First-principles data

Task: estimate the optB88-vdW result for WSe2 (P6_3/mmc) (keeping the WS2 lattice) (remark: without LO-TO splitting).
Answer: highest phonon wavenumber at q = 0 (without LO–TO splitting) 316 cm^-1
Experimentally, unstrained WSe2 (P63/mmc) has a highest zone-centre phonon of 310 cm⁻¹ (resonant Raman scattering).

Task: estimate the PBE result for W2V2S3Se5 (Pm) (on the lattice of W2Mo2S3Se5) (remark: doubtful).
Answer: electronic density of states near the Fermi level (within about 0.4 eV) 0.492 states/eV per atom

Q: What does PET-MAD-S 1.6 (machine-learned potential) give for a two-dimensional (2D) nanosheet of NbMoSe4 (-0.8% in-plane biaxial strain)?
A: The energy relative to the unstrained structure is 1.482 meV atom⁻¹ and the average in-plane stress (tensile positive) is -0.891 N/m.

Q: What does PET-OMat-S (machine-learned potential) give for Zr2V2GeSi (P4mm)?
A: The bulk elastic modulus is 147 GPa.

Task: estimate the HSE06 result for GeBi2Ga2Te7 (P-3m1) (on the lattice of GeBi2Sb2Te7).
Answer: calculated band-gap energy 0.0 eV

Task: estimate the LDA result for IrNiSi (F-43m) (remark: doubtful: the cell is unstable against strain in DFT).
Answer: elastic tensor component C11 236.9 GPa, elastic tensor component C12 231.6 GPa and elastic tensor component C44 -35.71 GPa

Task: estimate the PBE+D3(BJ) result for CuSnO2 (P4mm) (-2.4% (001) biaxial strain) (remark: doubtful).
Answer: electronic density of states near the Fermi level (within about 0.2 eV) 0.253 states/eV per atom, average band velocity magnitude at EF 4.902 10⁵ m/s, energy relative to the unstrained structure 11.80 meV atom⁻¹ and average in-plane stress (tensile positive) -5.348 GPa

Q: What does GFN1-xTB (tight binding) give for GeC (P3m1) (-3% biaxial strain in the (0001) plane)?
A: The harmonic mean of the directional hole effective masses is 0.623 m0, the energy relative to the unstrained structure is 28.53 meV atom⁻¹ and the average in-plane stress (tensile positive) is -12.90 GPa.

Task: estimate the PBEsol result for Y2Se2Te (I-4m2) (pressurized to 6 GPa).
Answer: unit-cell parameter a 4.148 Å, c 17.28 Å, theoretical density 5.176 g/cm³, avg. NN distance rNN 2.703 Å, d_min(Se–first shell) 2.621 Å and maximum distance from Se to its first-shell neighbors 2.718 Å

Q: What does LDA give for InBAsSb (R3m)?
A: The cell volume per atom is 22 Å³ per atom.

Q: What does PBE give for PbZrS3 (Pnma) (-3.6% (010) biaxial strain)?
A: The harmonic mean of the directional hole effective masses is 0.768 m0, the energy relative to the unstrained structure is 12.53 meV atom⁻¹ and the average in-plane stress (tensile positive) is -2.386 GPa.

Task: estimate the PW91 result for TiW2NbSi4 (Pmm2).
Answer: electronic density of states near the Fermi level (within about 0.2 eV) 0.463 states/eV per atom